With PBE, we obtain for the V_Zr^{×} defect in ZrNbO4 [P-4m2] (pure-element reservoirs, 24-atom supercell) (remark: doubtful: it includes the strain energy of another functional's geometry) a defect formation energy of 4.62 eV.
Calculations on FeCoPd2 [Pmmm] with PBE yield a cell volume per atom of 13.6 Å3/atom.
Calculations on SrTiO3 [R3m] with SevenNet-0+D3(BJ) (machine-learned potential) yield an ω_max(Γ) of the simulation cell of 817.2 cm^-1.
Calculations on the (001) surface of NiO [Fm-3m] (6.3 Å film) with PBE (remark: not the ground state) yield a maximum spin magnetic moment on a single atom of 1.331 Bohr magnetons.
With PBEsol, we obtain for a (11-20) slab of CuPt-ordered InAlP2 (10.1 Å thick layer) an ionisation energy of 5.47 eV.
Calculations on vanadyl molybdate [P4/n] with r²SCAN yield an a of 6.588 Å and a unit-cell edge length c of 4.245 Å. In experiments on it, a = 6.608 Å.
Calculations on GaAl3N4 [P3m1] with PBEsol yield an a of 3.130 Å, a unit-cell edge length c of 10.08 Å, a crystal density of 4.013 g cm⁻³, an average nearest-neighbor distance of 1.902 Å and a mean separation ⟨d⟩ between gallium and its 4 closest neighbors of 1.934 Å.
Calculations on a (010) slab of Y2Al2GeSi [Amm2] (4.0 Å thick layer) with PBE (remark: doubtful) yield a density of states N(E) averaged over approximately E_F ± 0.2 eV of 0.468 states/eV per atom.
Calculations on the Pb_Sc defect in zinc blende scandium nitride (site fraction 1/16) with HSE03 yield a calculated widest band gap in the vicinity of the Fermi level of 1.958 eV, a calculated ε(lowest unoccupied) − ε(highest occupied) of 0.685 eV, a net μ_spin per cell of 1 Bohr magnetons and a maximum spin magnetic moment on a single atom of 0.162 Bohr magnetons. As measured, undoped ScN (Fm-3m) has a band gap of 0.9 eV.
With PBEsol, we obtain for the (11-20) surface of In2Ga3As4Sb [R3m] (8.4 Å film) an E_vac − E_CBM of 3.96 eV.
With MACE-MPA-0+D3(BJ) (machine-learned potential), we obtain for As substituting for S in In2SeS [R3m] (1 in 7) a ΔE_sub of 1.49 eV.
With PBE+D4, we obtain for the V_Bi^{×} defect (site 4 of 6) in Bi3Te2Se [P3m1] (pure-element reservoirs, 36-atom supercell) (remark: doubtful: it includes the strain energy of another functional's geometry) a defect formation energy of 2.26 eV.
Calculations on a (010) slab of In2AlPSb2 [Cm] (4.4 Å thick layer) with PBE+D3(BJ) (remark: doubtful: it includes the strain energy of another functional's geometry) yield an E_surf of 0.57 J/m².
Calculations on Mg3Zn2O5 [C2/m] with PBE yield a polycrystalline shear modulus in the Voigt-Reuss-Hill approximation of 89.41 GPa, a Young's modulus (Voigt–Reuss–Hill average) of 225.4 GPa, a Poisson's ratio (Hill) of 0.261, a v_L (polycrystal) of 7.592 km/s and a polycrystalline transverse sound velocity of 4.319 km/s.
Calculations on Ag2InSn [P4/mmm] with PBEsol yield an a of 4.383 Å and a unit-cell edge length c of 4.238 Å.
With PBE+D3(BJ), we obtain for the N_S defect in WMoO2S2 [P-6m2] (site fraction 1/8) an a of 2.962 Å, a unit-cell edge length c of 11.21 Å, an average distance from the dopant site to its 3 nearest neighbors of 1.971 Å and a relative variation of the volume per atom of -0.943 %.
With r2SCAN+rVV10, we obtain for fcc silver a density of states N(E) averaged over approximately E_F ± 0.2 eV of 0.264 states/eV per atom and an avg. Fermi velocity v_F of 14.50 10⁵ m/s.
With LDA, we obtain for a (11-20) slab of Zn3S2Se [R3m] (5.8 Å thick layer) a calculated E_g (direct) of 2.845 eV.
Calculations on PbSnSe2 [R-3m] with SevenNet-l3i5 (machine-learned potential) yield a heat of formation of -0.50 eV per atom.
Calculations on the Si_Sn^{×} defect in SnSiO4 [Cmmm] (biaxial ε_∥ = -1.5% on (010) ≡ {110}_tet, 24 atoms/cell, μ_i from the pure elements) with PET-OMat-S (machine-learned potential) yield a defect formation energy of -3.46 eV.
With PBEsol, we obtain for the (0001) surface of InGaO3 [R-3] (4.7 Å film) an E_surf of 1.28 J/m².
Calculations on a (001) slab of hafnium oxide [Pbca] (10.2 Å thick layer) with LDA (remark: doubtful: it includes the strain energy of another functional's geometry) yield an E_surf of 1.92 J/m².
Calculations on tetradymite-type Sb2SeTe2 [R-3m] (under +2% of biaxial strain in the (0001) plane) with PBE+D3(BJ) yield a calculated ε(lowest unoccupied) − ε(highest occupied) of 0.059 eV.
With revPBE, we obtain for a neutral P interstitial in Ga5Al2PAs6 [R3m] (42-atom cell, from the pure elements) (remark: doubtful: it includes the strain energy of another functional's geometry) a defect formation energy of 3.07 eV.